First-principles data

WZrN₂ (R3̄m) by r2SCAN meta-GGA => atomic volume 11.0 Å3/atom
RbFeF3 (Pm-3m) by DFT (PBEsol) (remark: not the ground state) => atomic volume 14.1 Å3/atom
AlRuLa₂O₆ (P4/mmm) by DFT-LDA => atomic volume 11.1 Å3/atom
RbAgF3 (Pm-3m), started as I4/mcm by DFT-LDA => atomic volume 15.4 Å3/atom [lab value: RbAgF3 (I4/mcm): volume = 16.94 Å³/atom (diffraction)]
BiNbTe4 (P-6m2) by rev-vdW-DF2 => atomic volume 31.4 Å3/atom
Zn₂CdO₃ (P3m1) by SevenNet-0 (machine-learned potential) => atomic volume 13.8 Å3/atom
HfCrCN (P3m1) by DFT (PBEsol) => atomic volume 10.0 Å3/atom
AlIn₃Sc₂N₆ (Pmm2), under 2 GPa by DFT (PBEsol) => atomic volume 11.4 Å3/atom
ZnAgLuP₂ (P3m1) by PET-MAD-S 1.6 (machine-learned potential) => atomic volume 18.6 Å3/atom
SnHf₅N₆ (C2/m), (010)-plane biaxial strain: -2.4% by MACE-MPA-0 (machine-learned potential) => atomic volume 11.8 Å3/atom
TaPO5 (C2/c) by r2SCAN meta-GGA => atomic volume 12.7 Å3/atom [lab value: TaPO5 (P21/c): volume = 14.08 Å³/atom (diffraction)]
AlBe (P6̄m2) by DFT-LDA => atomic volume 12.4 Å3/atom
NbNaO₂S (P4/mmm), under 20 GPa by DFT (PBEsol) => atomic volume 13.6 Å3/atom
sodium lutetium sulfide (R3̄m) by PET-MAD-S 1.6 (machine-learned potential) => atomic volume 21.5 Å3/atom [lab value: volume = 21.69 Å³/atom (300 K, diffraction)]
NbTaN₂ (P6̄m2), P6̄m2 configuration, 50% heteroatomic pairs by DFT (PBEsol) => atomic volume 10.4 Å3/atom
ScLiAg₂Cl₆ (Fm3̄m) by DFT (PBE) => atomic volume 23.9 Å3/atom